1. Ba$_4$Hf$_2$O$_{11}$Sc$_2$ [C2], interstitial He (He$_\text{i}$): r²SCAN binding energy of a single interstitial He atom -0.30 eV, change in cell volume induced by one extra helium atom 1.2 Å^3, He-induced change in net cell magnetic moment (one atom added) 0.00 Bohr magnetons
2. AlBMgO$_4$ [Pnma]: r²SCAN V/N 9 Å3/atom; vs lab value: volume = 8.66 Å³/atom (diffraction)
3. CaY5RuIr3Ge2Si4 [Cm]: r²SCAN magnetization M 0.0 μB per atom
4. K$_3$Mg$_2$O$_6$Sb [C2/m]: r²SCAN+rVV10 formation energy per atom -2.2 eV atom⁻¹
5. Sc3CO2 [P63/mmc], (0001) surface: r²SCAN surface energy γ 0.8 J m⁻²
6. F$_2$SSr$_2$ [I4/mmm]: r²SCAN+rVV10 formation energy per atom -3.5 eV atom⁻¹
7. AgGaP$_2$S$_6$ [P2$_1$], (10-1) face: r²SCAN+rVV10 (remark: perhaps lowered by a distortion) surface energy γ 0.4 J m⁻²
8. CmBO$_3$ [R-3c]: r²SCAN V/N 13 Å3/atom
9. Cu2HgSnTe4 [P21/m, monoclinic], spin-unpolarized: r²SCAN+rVV10 density ρ 6.75 g/cc, cohesive energy 2.92 eV atom⁻¹, DOS at the Fermi level 0.054 per eV per atom; vs lab value: Cu2HgSnTe4 (tetragonal, I-42m): density = 6.81 g/cm³ (calculated from X-ray cell)
10. ScTi2Ni4Pd5 [P4/mmm], (113) surface, no spin: r²SCAN work function 4.7 eV
11. Pb2InTe2Br [Immm]: r²SCAN+rVV10 formation energy per atom -0.5 eV atom⁻¹
12. AsIn$_3$Se$_3$ [Pm], (11-1) face: r²SCAN+rVV10 surface energy γ 0.6 J m⁻²
13. MgHf2N3 [Pnma], (102) surface: r²SCAN surface energy γ 1.7 J m⁻²
14. Hf$_2$MnS$_6$Sr [C2/m], neutral vacancy on the S sublattice (V$_\text{S}$), S-rich chemical potentials: r²SCAN ΔE$_f$ 4.3 eV
15. GdBO3 [Pnma]: HSE06, on the structure from r²SCAN electronic dielectric constant 3.46
16. MnO$_3$V$_2$ [C2/m]: HSE06 calculated band gap E$_g$ 2.8 eV
17. Bi$_3$La$_4$NiS [R3m], (01-18) face: r²SCAN (remark: on the Ni side of (01−18), next to Ni, at a higher saddle than the lowest, with the bond at 1.22 Å) r2SCAN TS energy for H$_2$ dissociation relative to the gas-phase molecule and clean surface -0.70 eV
18. Ta8SbSe [P4]: r²SCAN weighted surface energy of the Wulff shape 0.63 J m⁻², dominant facet family's share of the equilibrium crystal shape (ECS) area 78 %, flatness of the equilibrium crystal shape 6.45, Wulff shape elongation 1, sphericity Ψ of the equilibrium particle shape 0.54, formation energy of a 5-nanometer particle 0.002 eV atom⁻¹
19. Ga$_2$NiRh [Fm-3m]: r²SCAN density ρ 9.70 g/cc, energy above the lowest-energy combination of other phases 85 meV per atom, cohesive energy 4.41 eV atom⁻¹, DOS at the Fermi level 0.62 per eV per atom
20. AlMgO$_4$V [Imma]: r²SCAN largest atom-resolved magnetic moment 1.52 Bohr magnetons, saturation magnetic polarisation J$_s$ 0.00 T, energy by which FM order is favored over the best competing order -33 meV per magnetic atom
21. Al$_6$GeTi$_3$ [Cmmm], (151) face: PBEsol surface energy γ 1.5 J m⁻²
22. CaCu$_3$O$_4$ [Pm-3n]: HSE06 largest atom-resolved magnetic moment 0.68 Bohr magnetons, saturation magnetic polarisation J$_s$ 0.00 T, energy by which FM order is favored over the best competing order -47 meV per magnetic atom
23. Sc2NiGa [Fm-3m], (110) surface: r²SCAN work function 3.6 eV
24. Mg$_3$Mo$_7$O$_{24}$ [R-3c]: r²SCAN+U magnetization M 0.0 μB per atom
25. Al$_7$In$_5$N$_7$ [Cm]: r²SCAN V/N 15 Å3/atom
26. AlO(OH) (aluminum oxyhydroxide) [P6$_3$mc]: r²SCAN+rVV10 B$_0$ 134 GPa; vs lab value: AlO(OH) (phase not stated): bulk modulus = 134 GPa
27. F$_5$NaO$_4$W$_2$ [P1]: r²SCAN+rVV10 magnetization M 0.0 μB per atom
28. Ag$_2$GaInO$_4$ [P-3m1]: the study of doping limits (r²SCAN, against HSE06's band edges) p-type doping limit relative to the valence band maximum -0.58 eV, n-type pinning energy below the CBM -0.29 eV
29. FeSi (iron monosilicide) [Pm-3m], (211) face, NM calculation: r²SCAN work function 4.8 eV
30. NaHf2N3 [Fddd]: HSE06 calculated minimum vertical gap between the valence and conduction bands 1.76 eV, calculated E$_g$ (with SOC) 1.62 eV
31. N$_{13}$O$_{12}$YZr$_{15}$ [R3], (11-20) face: r²SCAN (remark: may be polar) surface energy γ 1.5 J m⁻²
32. AlIr$_2$Mg$_2$ [I4/mmm], (001) face, sites: 2: the study of adsorption in the RPA (on RPBE's orbitals and structures) E$_{top}$ − E$_{other}$ for CO (RPA, most favorable other site) -0.14 eV